formula; symmetry; case; theory; result; lab value
willemite-type Zn2GeO4; -; -; HSE06; atomic volume 13.4 Å3/atom; volume 13.41 Å³/atom (diffraction)
trigonal Sb2Te3; P-3c1; -; r²SCAN+rVV10; "shear modulus 7 GPa; Young's modulus of elasticity 19 GPa"; Sb2Te3 (R-3m): shear modulus 18 GPa (polycrystal, 300 K, resonant ultrasound), Young's modulus 45 GPa (polycrystal, 300 K, resonant ultrasound)
AuSn3Se2; I4/mmm; -; r²SCAN+rVV10; magnetic moment per atom 0.00 Bohr magnetons per atom; -
monoclinic BaTiW29Al4Ge2B32; P2/m; O interstitial; r²SCAN; "binding energy (BE) of one additional O atom 3.56 eV; lattice volume expansion due to a single oxygen interstitial 2.7 Å3; change in total cell magnetisation on addition of one oxygen atom 0.00 μB"; -
MgCdHfS4; Imma; (110) surface; r²SCAN+rVV10; γ_surf 0.73 J m⁻²; -
alpha-MnC2O4·2H2O; -; (100)-oriented surface; the study of adsorption in HSE06 (starting from r²SCAN's structures); adsorption energy E_ads of CO calculated with the HSE06 hybrid functional -0.09 eV; -
monoclinic RbY5Te14; C2/c; -; r²SCAN+rVV10; atomic volume 32.6 Å3/atom; -
monoclinic Li4Sr4Sb3As; Pm; -; r²SCANh; calculated E_g 1.57 eV; -